La3AgSnSe7 (P63): theory against experiment

Density
- calculated, hybrid DFT (HSE06): 6.17 g/cm³
- calculated, r2SCAN+rVV10: 6.24 g/cm³
- lab: 6.29 g/cm³ (hexagonal, single crystal, X-ray density)

Lattice constant a
- calculated, DFT-PBEsol: 10.75 Å
- lab: 10.805 Å (hexagonal, single crystal)

Lattice constant c
- calculated, DFT-PBEsol: 6.18 Å
- lab: 6.246 Å (hexagonal, single crystal)
- lab: 6.245 Å (single crystal, single-crystal X-ray diffraction)